| Compound | Symmetry | Case | Functional | Remark | Result | experimental value |
|---|---|---|---|---|---|---|
| orthorhombic GeSi3 | Fmm2, #42 | - | PET-OMat-S (machine-learned potential) | - | cell volume per atom 22.3 Å3/atom | - |
| TiAgPt2 | P-6m2 | - | DFT-r2SCAN | - | DOS near EF (about ±0.2 eV) 0.750 states/eV per atom; average electron speed at the Fermi level 4.674 10⁵ m/s; Hill shear modulus 45.44 GPa; isotropic Young's modulus in the Voigt–Reuss–Hill (VRH) scheme 124.9 GPa; elastic tensor component C11 238.5 GPa; elastic tensor component C12 132.3 GPa | - |
| rock-salt CaS | Fm-3m, #225 | P = 2 GPa | PW91 | - | theoretical minimum vertical band gap 3.057 eV | CaS (Fm-3m) at ambient pressure: smallest direct gap = 5.3 eV |
| rock-salt ZnO | Fm-3m, #225 | - | DFT-PBE | - | Poisson's ratio (Hill) 0.336; polycrystalline longitudinal sound velocity 6.129 km s⁻¹; polycrystalline shear wave velocity 3.047 km s⁻¹; Debye temperature (elastic) 470.2 K | ZnO (P63mc): transverse speed of sound = 2945 m/s, or 2.945 km/s (single crystal, thickness shear mode), Debye temperature = 414 K (calorimetric, T→0 limit from published cryogenic heat capacities); ZnO (hexagonal, P63mc): Poisson's ratio = 0.358 (polycrystal, 293 K); ZnO (hexagonal, point group 6mm, P63mc): longitudinal speed of sound = 6400 m/s (single crystal, extensional mode) |
| rhombohedral SnIn5 | R32, #155 | - | DFT-r2SCAN | - | DOS near EF (about ±0.2 eV) 0.454 states/eV per atom; ħω_p (directional average) 9.375 eV; ħω_p,ab 9.673 eV; intraband plasma frequency ωp (E ∥ c) 8.751 eV; orientation-averaged ρλ product 7.925 10⁻¹⁶ Ω m²; ab-plane ρ × λ 7.666 10⁻¹⁶ Ω m² | - |
| wurtzite BeO | - | P = 3 GPa | PW91 | - | theoretical minimum vertical band gap 7.811 eV | BeO (P63mc) at ambient pressure: band gap = 10.5 eV |
| rhombohedral VZr2B6 | R-3m, #166 | - | DFT-PBEsol | - | bulk modulus B0 257 GPa | - |
| rhombohedral GeC | R-3m, #166 | +1% axial strain in the [1-100] direction | r2SCAN+D3(BJ) | - | direction-averaged hole mass mh (harmonic mean) 0.295 m₀ | - |
| B2 AlIr | - | - | DFT-PBE | - | bulk modulus B0 230 GPa | - |
| tetragonal Pt2Si | I4/mmm, #139 | P = 6 GPa | DFT-PBEsol | without LO-TO splitting | highest optical phonon frequency at Γ 361 1/cm | - |
| cubic Pb2Si | Fm-3m, #225 | - | DFT (LDA) | - | theoretical Eg 0.00 eV | - |
| cubic Rb2S | - | - | DFT-PBEsol | - | lattice parameter a 7.666 Å; mass per unit volume 2.993 g/cm³; mean nearest-neighbor separation 3.319 Å; shortest Rb–X distance (X in the first shell) 3.319 Å; longest Rb–neighbour distance in the first coordination sphere 3.319 Å | a = 7.67 Å (C1 (fluorite type)), density = 2.912 g/cm³ (C1) |
| tetragonal LaC2 | I4/mmm, #139 | +1% (001) biaxial strain | DFT-r2SCAN | - | ab-plane ρ × λ 15.27 10⁻¹⁶ Ω m²; (ρλ)_c 9.748 10⁻¹⁶ Ω m² | - |
| cubic NaCs3Cl4 | Pm-3m, #221 | - | DFT (LDA) | doubtful: the cell and its end members may not have kept one structure | NaCl–CsCl mixing energy (Fm-3m endmembers as reference) 101.5 meV atom⁻¹ | - |
| tetragonal AlB2N3 | I-4m2, #119 | -0.8% (001) biaxial strain | PBE0@PBE | - | theoretical minimum vertical band gap 5.743 eV | - |
| omega-Hf | - | - | DFT-PBEsol | - | cell volume per atom 21.4 Å3/atom | Hf (P63/mmc): volume = 22.38 Å³/atom (diffraction) |
| tetragonal AgCo2W | P4/mmm, #123 | - | MACE-MPA-0 (machine-learned potential) | without LO-TO splitting | highest optical phonon frequency at Γ 235 1/cm | - |
| tetragonal Cd2STe | P-4m2, #115 | -0.75% (001) biaxial strain | PET-OMat-S (machine-learned potential) | - | strain energy 0.507 meV atom⁻¹; mean in-plane normal stress in the tension-positive convention -0.352 GPa | - |
| rhombohedral AlBAs2 | R3m, #160 | +1.6% (0001) biaxial strain | PBEsol+D3(BJ) | - | cell volume per atom 18.2 Å3/atom | - |
| tetragonal WMoBa2O8 | I-4, #82 | - | DFT-PBEsol | doubtful | direction-averaged hole mass mh (harmonic mean) 2.936 m₀ | - |
| D022 Ga3Nb | - | - | DFT-PBE | - | cell volume per atom 16.1 Å3/atom | volume = 15.65 Å³/atom (293 K, diffraction) |
| cubic RuVWTa | F-43m, #216 | - | DFT-PBEsol | - | intrinsic resistivity at 300 K 22.6 micro-ohm cm | - |
| α-WC | - | - | DFT (LDA) | - | (ρλ)_c 26.96 10⁻¹⁶ Ω m² | - |
| GeSiC2 | P-4m2 | - | GFN1-xTB (tight binding) | - | cell volume per atom 11.8 Å3/atom | - |